DFT results

Q: What does DFT (r2SCAN) give for MgLa2CoC [P4/mmm, no. 123] (P = 4 GPa)?
A: The volume change is -4.799 %.

Task: estimate the LAK result for ordered CoGa0.2Al0.8 [P4/mmm, no. 123] (remark: doubtful: it includes the strain energy of another functional's geometry).
Answer: ΔHf -0.34 eV atom⁻¹

Task: estimate the EAM (force field) result for Ta8Ni3Pt [Ibam].
Answer: Voigt–Reuss–Hill shear modulus 54.32 GPa, Young's modulus (Voigt–Reuss–Hill average) 147.3 GPa, maximum zone-centre vibrational frequency of the computational cell 283.9 cm-1, relative energy E_rel (reference: P422 ordering) -0.253 meV/atom, Voigt-Reuss-Hill Poisson ratio ν_VRH 0.356 and speed of sound (longitudinal, polycrystalline) 3.926 km/s

Q: What does DFT-PBEsol give for SnSe [P6_3/mmc, no. 194] (at the lattice parameters of SnS)?
A: The electronic density of states near the Fermi level (within about 0.2 eV) is 0.250 states/eV per atom and the average Fermi velocity is 7.584 10⁵ m/s.

Task: estimate the rVV10 result for C5H4N2O3S2 [P-1] (-3.6% biaxial strain in the (001) plane).
Answer: cell volume per atom 10.7 Å^3/atom
Experiment gives unstrained C5H4N2O3S2 (P-1) a volume of 11.38 Å³/atom (293 K, diffraction).

Q: What does vdW-DF2 give for ZrCdAl2 [P4/mmm, no. 123] (at the lattice parameters of ZrGaAl2)?
A: The bulk modulus K is 114 GPa.

Q: What does PET-OMat-S (machine-learned potential) give for Zr2Co2Ag [P4/mbm, no. 127]?
A: The ΔHf is -0.26 eV atom⁻¹.

Q: What does PET-OMat-S (machine-learned potential) give for VRuMn2 [P4/mmm, no. 123] (remark: not the ground state)?
A: The lowest optical phonon frequency at Γ (imaginary shown as negative) is 157.2 cm-1.